DFT-PBE predicts that Pb2BiTaO6 in P4/mmm has a formation energy of -1.5 eV per atom.
DFT-PBEsol predicts that Ca2TiReO6 in Fm-3m has a density of states within about 0.2 eV of the Fermi level of 0.404 states/eV per atom.
Experiment gives unstrained Cs3AlF6 (Fm-3m) a volume of 20.26 Å³/atom (diffraction). PET-MAD-S 1.6 (machine-learned potential) gives cubic tricesium hexafluoroaluminate (+0.5% uniaxial strain along [110]) a volume of 20 Å³ per atom.
SevenNet-0 (machine-learned potential) predicts that Sn2HfZrO6 in R3m has an elastic constant C44 of 28.21 GPa, a Poisson's ratio (Hill average) of 0.322, a longitudinal speed of sound in a polycrystal of 4.659 km/s, a transverse speed of sound in a polycrystal of 2.388 km/s and an elastic Debye temperature of 323.2 K.
DFT (r2SCAN) predicts that In2NAs in R3m (+1% uniaxial strain along [0001]) has a mean transverse strain of -0.276 %.
DFT (LDA) predicts that a sheet of In2TeSe (-1% uniaxial strain in its plane, at right angles to a shortest lattice vector) has an energy relative to the unstrained cell of 0.601 meV/atom and a uniaxial stress, positive in tension of -0.496 N/m.
DFT-PBEsol predicts that Mg2SnPBr3 in P4/mmm has a volume of 25 Å³ per atom.
DFT-PBE predicts that HfZrTi2N4 in Cm has a density of states within about 0.2 eV of the Fermi level of 0.396 states/eV per atom.
PET-OMat-S (machine-learned potential) predicts that holmium oxysulfide in P-3m1 has a volume of 16 Å³ per atom.
HSE03 gives Sc3GaN4 in C2/m (on the lattice of Sc3InN4) a calculated smallest direct gap of 2.151 eV.
HSE06@PBE gives CdHg5S6 in P1 a calculated smallest direct gap of 2.130 eV.
PBE+D3(BJ) gives GaB3N3As in Pmm2 (remark: without LO-TO splitting) a highest zone-center phonon of 1298 cm⁻¹.
RPBE+D3 gives MgZnSn2O6 in R3 (remark: doubtful: it includes the strain energy of another functional's geometry) a formation energy of -1.8 eV per atom.
PW91 gives AuAgSb in P4/nmm a density of states within about 0.2 eV of the Fermi level of 0.327 states/eV per atom.
DFT-PBEsol predicts that TiGeSi in C2/c (+0.8% biaxial strain in the (001) plane) has a volume of 15 Å³ per atom.
PET-MAD-S 1.6 (machine-learned potential) predicts that a 2D slab of ordered Hf0.5Ti0.5S3 (-1% biaxial strain in its plane) has an energy relative to the unstrained cell of 1.752 meV/atom and a mean in-plane stress, positive in tension of -1.283 N/m.
MACE-MPA-0 (machine-learned potential) gives ordered ZnSe0.5Te0.5 in P2 a bulk modulus of 58 GPa.
DFT-PBEsol gives GaLuO3 in R3 (remark: doubtful) a volume of 12 Å³ per atom.
DFT-PBE predicts that WMoCSi in Pmm2 (-0.5% biaxial strain in the (100) plane) has a longest distance from Mo to its first shell of neighbours of 2.490 Å and a strain normal to the (100) plane of 0.480 %.
DFT (r2SCAN) gives graphite (carbon) in P63/mmc (remark: doubtful: it includes the strain energy of another functional's geometry) an energy relative to the R-3m (form 1) structure of -2.26 meV/atom.
DFT (r2SCAN) gives ordered NiGe0.5Si0.5 in P21 (+1% biaxial strain in the (001) plane) a volume of 12 Å³ per atom.
PW91 gives ordered Zr0.5Ti0.5H in Pmmm a density of states within about 0.2 eV of the Fermi level of 0.615 states/eV per atom and a mean Fermi velocity of 2.783 10⁵ m/s.
r²SCAN+rVV10 predicts that PbZr3O4F6 in Fm-3m (at 12 GPa) has a calculated smallest direct gap of 3.826 eV.
LDA+U predicts that Li3AgO3 in P42/mnm has a calculated smallest direct gap of 1.434 eV.